| Formula | Space group | System | Method | Remark | Result | experimental value |
|---|---|---|---|---|---|---|
| BeCdSi2Bi4 | No. 82 | - | HSE06 | - | ΔE_f 0.3 eV atom⁻¹ | - |
| PdGeSe4 | No. 10 | - | r2SCAN | - | DOS near E_F (about ±0.2 eV) 0.119 states/eV per atom | - |
| ordered HfSe1.5Te0.5 | No. 8 | pressure: 4 GPa | r2SCAN+D3(BJ) | - | min. optical phonon freq. at Γ (imag. as negative) 61.52 cm⁻¹ | - |
| ordered Si0.5Sn0.5 | No. 15 | - | MS-PBEl | - | volume per atom 27 A^3/atom | - |
| NaC2S2 | No. 12 | - | r2SCAN | - | calculated smallest direct gap 1.798 eV | - |
| Ba2SeH2 | No. 164 | pressure: 8 GPa | LDA | - | volume per atom 22 A^3/atom | - |
| ThTlInF6 | No. 174 | (0001) in-plane biaxial strain of +3% | HSE06 | - | min. optical phonon freq. at Γ (imag. as negative) -34.35 cm⁻¹ | - |
| KAlO2 | No. 92 | - | PBEsol | - | calculated smallest direct gap 3.841 eV | - |
| LaZnAl | No. 187 | - | WC | - | ΔE_f -0.4 eV atom⁻¹ | - |
| ordered Si0.5Ge0.125Sn0.375 | No. 8 | [100] axis strained uniaxially by -1% | SevenNet-l3i5 (machine-learned potential) | - | min. optical phonon freq. at Γ (imag. as negative) 72.69 cm⁻¹ | - |
| CsRb2MgBr5 | No. 71 | (100) in-plane biaxial strain of -1.5% | r2SCAN | - | longest Cs bond length in the first coordination shell 3.911 angstrom; ε_zz (z normal to the (100) plane) 0.854 % | - |
| CsBa2O6At | No. 148 | - | HISS | - | elastic Debye temperature θ_D 219.8 K | - |
| PdTe2 | Pa-3 | - | LDA | - | volume per atom 23 A^3/atom | PdTe2 (P-3m1): volume 23.90 Å³/atom (113 K, diffraction) |
| LaRh2Cu4 | I4/mmm | - | MACE-MPA-0 (machine-learned potential) | - | volume per atom 16 A^3/atom | - |
| rhombohedral InSe | - | - | DD-RSH-CAM | - | calculated band gap E_g 1.5 eV | band gap 1.32 eV (rhombohedral, indirect) |
| NbGaN2 | No. 156 | - | HSE06 | - | volume per atom 12 A^3/atom | - |
| Sc6RuP2 | P-62m | - | PBEsol | - | elastic stiffness coefficient c33 132.9 GPa; elastic stiffness coefficient c44 68.77 GPa; ν (Hill average) 0.301; longitudinal sound speed in the polycrystalline material 6.012 km/s; shear sound speed (polycrystalline) 3.208 km/s; elastic Debye temperature θ_D 402.8 K | - |
| YGaCO | No. 166 | - | r2SCAN | - | static dielectric constant ε_0 19 | - |
| MgMoNi2C | No. 123 | - | PBEsol | - | elastic stiffness coefficient c13 87.13 GPa; elastic stiffness coefficient c33 524.2 GPa; elastic stiffness coefficient c44 67.64 GPa; largest on-site spin moment 0.418 μ_B; ν (Hill average) 0.296; longitudinal sound speed in the polycrystalline material 6.783 km/s | - |
| Rb2VF4 | No. 139 | (001) in-plane biaxial strain of -0.5% | EV93 | - | largest on-site spin moment 2.691 μ_B | - |
| W2VSi2Ge | Cmmm | on the lattice of Ti2VSi2Ge | PBEsol | - | DOS near E_F (about ±0.2 eV) 0.670 states/eV per atom; orientationally averaged unscreened plasma frequency 6.773 eV; ρ × λ (directional average) 6.751 10⁻¹⁶ Ω m² | - |
| Ca2AgGa | Fm-3m | - | HSE12s | - | calculated band gap E_g 0.0 eV | - |
| MgTlBiCl6 | No. 149 | - | PET-OMat-S (machine-learned potential) | - | ΔE_f -1.5 eV atom⁻¹ | - |
| Cs2YSbTe4 | No. 10 | - | PBEsol | - | shear sound speed (polycrystalline) 1.737 km/s; elastic Debye temperature θ_D 170.9 K | - |
| Ca2MoO5 | No. 5 | pressure: 6 GPa | r2SCAN | - | volume per atom 14 A^3/atom | - |
| Rb4Na2PAs | No. 187 | - | PBEsol | doubtful: the gap is so narrow that the bands may be inverted | directional harmonic mean hole mass ⟨1/m_h*⟩⁻¹ 0.850 m_0 | - |
| NaLiH4O2BrI | No. 6 | - | r2SCAN | - | density 2.861 g/cm³; mean NN distance 1.528 angstrom; unit cell dimension a 5.461 angstrom; b-axis lattice constant 4.342 angstrom; length of lattice vector c 6.676 angstrom; β (conventional cell) 90.26 degrees | - |
| Mo3S3Se2Te | Cm | -0.75% biaxial strain in the (001) plane | MACE-MPA-0+D3(BJ) (machine-learned potential) | - | strain energy E_s 1.699 meV per atom; mean in-plane stress (negative in compression) -1.869 GPa | - |
| Zr2Se | No. 194 | - | r2SCAN | - | density 6.597 g/cm³; mean NN distance 2.774 angstrom; unit cell dimension a 3.510 angstrom; length of lattice vector c 12.34 angstrom; Zr-site bond length averaged over the 6 nearest neighbours 2.949 angstrom | - |
| FeCo2Zn | No. 225 | - | PET-OMat-S (machine-learned potential) | - | G_VRH 73.44 GPa; Young's modulus (Voigt–Reuss–Hill average) 193.0 GPa; ν (Hill average) 0.314 | - |
| Y4Ru3In | No. 123 | - | PBEsol | - | volume per atom 20 A^3/atom | - |
| BaMgPH | No. 186 | - | HSE06 | - | calculated band gap E_g 1.9 eV | - |